DFT results

| Compound | Space group | System | Method | Remark | Volume [Å³/atom] | expt. |
|---|---|---|---|---|---|---|
| tetragonal Mo2N | - | +2.4% biaxial strain in the (001) plane | CHGNet 0.3.0 (machine-learned potential) | - | 12.3 | unstrained Mo2N (I41/amd): volume = 11.76 Å³/atom (diffraction) |
| Ru4Pt2NiAl7 | P4mm | -1.2% uniaxial strain along [110] | r²SCAN | - | 13.2 | - |
| VRhCd2 | Fm-3m | - | GGA-PBE | doubtful | 16.9 | - |
| Ta2O5 | Pbam | - | GGA-PBEsol | - | 17.4 | Ta2O5 (Pmmm): volume = 12.73 Å³/atom (diffraction) |
| ordered Mg0.5Cd0.25Zn0.25Se | P4/mmm | -1.5% biaxial strain in the (110) plane | r²SCAN | - | 20.4 | - |
| Ge2Sb2Se2Te3 | Cm | - | GGA-PBE | - | 30.8 | - |
| ordered Ta0.5Nb0.5Ru | P4mm | - | PET-MAD-S 1.6 (machine-learned potential) | - | 15.9 | - |
| Sr2Ca2Sb2O | Imm2 | - | SevenNet-0 (machine-learned potential) | - | 28.6 | - |